We ran GGA-PBEsol on hcp Re (biaxial ε∥ = +1.2%, (0001) plane) and found that its ρλ perpendicular to the c-axis is 6.683 10⁻¹⁶ Ω m², its (ρλ)_c is 4.550 10⁻¹⁶ Ω m², its energy difference ΔE with respect to the unstrained lattice is 9.808 meV per atom and its average in-plane normal stress (+ tensile, − compressive) is 8.370 GPa.
When WSiC₂ (P4̄m2, no. 115) is calculated with rSCAN (remark: doubtful: it includes the strain energy of another functional's geometry), the formation energy is 0.43 eV per atom.
We ran r²SCAN on GaAlN₂ (gallium aluminum nitride) (R3̄m, no. 166) ([0001] axis strained by +1.6%, remaining dimensions unchanged) and found that its theoretical Eg^dir is 3.392 eV.
When NiAs-type NiTe (P63/mmc) is calculated with GGA-PBE (remark: doubtful), the electronic density of states near the Fermi level (within about 0.2 eV) is 0.626 states/eV per atom and the average Fermi velocity is 4.695 10⁵ m/s.
We ran GGA-PBE on K₄ClF₃ (Pm3̄m, no. 221) and found that its average electron effective mass is 0.54 m0.
When zinc-blende AlP (F-43m) (+2% uniaxial strain along [111]) is calculated with RPBE, the energy difference ΔE with respect to the unstrained lattice is 3.838 meV per atom and the tension-positive uniaxial stress is 2.913 GPa.
We ran GGA-PBEsol on NiH (nickel hydride) (Fm3̄m, no. 225) (remark: without LO-TO splitting) and found that its highest phonon wavenumber at q = 0 (without LO–TO splitting) is 611 1/cm.
When α-Zr₂N₂S (biaxial ε∥ = +1.5%, (0001) plane) is calculated with GGA-PBEsol, the bulk modulus is 155 GPa.
We ran GGA-PBEsol on WGeSi (I4mm, no. 107) and found that its formation energy is -0.22 eV per atom.
We ran GGA-PBEsol on CsCl-type RhAl (under uniaxial strain of -1% in the [111] direction) and found that its electronic density of states near the Fermi level (within about 0.2 eV) is 0.256 states/eV per atom, its average Fermi velocity is 5.297 10⁵ m/s, its direction-averaged ωp is 4.927 eV, its intraband plasma frequency ωp (E ∥ ab) is 4.931 eV, its Drude plasma frequency for light polarized along c is 4.918 eV and its ⟨ρλ⟩ (orientational average) is 16.89 10⁻¹⁶ Ω m².
We ran GGA-PBE on scheelite-type BaWO₄ and found that its volume is 17.2 Å³ per atom.
When ilmenite CdTiO₃ is calculated with GGA-PBEsol (remark: without LO-TO splitting), the highest phonon wavenumber at q = 0 (without LO–TO splitting) is 676 1/cm. As measured, it has a highest zone-centre phonon of 694 cm⁻¹ (powder, Raman spectroscopy).
We ran PET-OMat-S (machine-learned potential) on cubic ReO₃ (biaxial ε∥ = +2.4%, (001) plane) and found that its volume is 14.2 Å³ per atom. When unstrained ReO3 (Pm-3m) is measured, the volume is 13.02 Å³/atom (diffraction).
When cubic BAs (F4̄3m, no. 216) (biaxial ε∥ = +3%, (001) plane) is calculated with GGA-PBEsol, the hole effective mass mh* harmonically averaged over directions is 0.210 m0, the energy difference ΔE with respect to the unstrained lattice is 22.17 meV per atom and the average in-plane normal stress (+ tensile, − compressive) is 8.335 GPa.
When the Ca-Mg-Bi compound CaMg₂Bi₂ (P3̄m1, no. 164) is calculated with GGA-PBEsol, the cell length a is 4.732 Å, the unit-cell parameter c is 7.601 Å, the density ρ is 5.706 g/cc and the average nearest-neighbour interatomic distance is 2.987 Å. Experimentally, it has a = 4.724, c = 7.651 Å (173 K, diffraction) and a density of 5.8 g/cm³ (Al2CaSi2 type, direct density measurement).
When rock-salt YSb (Fm3̄m, no. 225) is calculated with r²SCAN, the volume is 29.9 Å³ per atom. Experiment gives it a volume of 29.28 Å³/atom (diffraction).